First-principles data

Formula  Symmetry  System  Functional  Remark  Result  measured
CsK2Cl3  P-3m1  -  N12  without LO-TO splitting  top optical phonon 172 cm-1  -
defect stannite ZnIn2Se4  -  -  r2SCAN+D3(BJ)-ATM  -  energy of formation -0.7 eV/atom  -
V4NiGa  Cmmm  -  r2SCAN  -  volume 13 Å³/atom  -
Mg2CdZn2O5  R-3m  under uniaxial strain of +1.5% in the [1-100] direction  DD-r2SCANH  -  computed band gap 4.0 eV  -
W2GeP  P4mm  -  HSEsol  without LO-TO splitting  top optical phonon 341 cm-1  -
ZrCoNiSi2  I-4m2  -  PET-OMat-S (machine-learned potential)  -  lowest optical phonon at the zone centre (negative if imaginary) 159.4 cm⁻¹  -
PdIr2Si2  P-3m1  -  PBEsol  -  Drude plasma energy (in the basal plane) 5.063 eV; Drude plasma energy (along c) 4.907 eV; resistivity times mean free path, ρλ (mean over directions) 11.92 10⁻¹⁶ Ω m²; resistivity times mean free path, ρλ (in the basal plane) 10.67 10⁻¹⁶ Ω m²; resistivity times mean free path, ρλ (along c) 15.57 10⁻¹⁶ Ω m²  -
SrMg5N2Sb2  I4/mmm  -  MGGAC  -  hole mass (harmonic mean over directions) 0.231 m_e  -
AuAsO2  P21/m  +1.6% biaxial strain in the (001) plane  r2SCAN  doubtful: this method may have relaxed the cell to another structure than the given one  static permittivity 15  -
WPt2Cu  Pmmm  -  PBEsol  -  density of states within about 0.2 eV of the Fermi level 0.658 states/eV per atom; mean Fermi velocity 4.698 10⁵ m/s; shear modulus (Hill average) 118.0 GPa; Young's modulus (Hill average) 310.2 GPa; Poisson's ratio (Hill average) 0.314; longitudinal speed of sound in a polycrystal 4.839 km/s  -
MnBi2O6  P-31m  -  HSE06  not the ground state; doubtful  elastic constant C44 37.86 GPa; highest zone-centre vibration of the computed cell 586.8 cm⁻¹; Poisson's ratio (Hill average) 0.322; longitudinal speed of sound in a polycrystal 4.610 km/s; transverse speed of sound in a polycrystal 2.361 km/s; elastic Debye temperature 332.4 K  -
Li2BrClF8  P-4  -  LDA+SOC  -  mean electron mass 3.86 m_e  -
AgCuIn2Te4  I-4  -  PET-MAD-S 1.6 (machine-learned potential)  -  mean lattice thermal conductivity at 300 K 3.354 W/(m K); lattice thermal conductivity across the c axis at 300 K 3.373 W/(m K); lattice thermal conductivity along the c axis at 300 K 3.316 W/(m K); mean lattice thermal conductivity at 300 K with a single isotope of each element 3.372 W/(m K)  -
PbO2  I41/amd  biaxially strained by -1.5% in the (100) plane  r2SCAN  without LO-TO splitting  top optical phonon 666 cm-1  unstrained PbO2 (P42/mnm): highest zone-centre phonon 653 cm⁻¹ (Raman)
Au5BiF8  C2/m  -  r2SCAN  -  energy of formation -1.1 eV/atom  -
Nb2VBi  P4/mmm  -  HSE06  -  volume 18 Å³/atom  -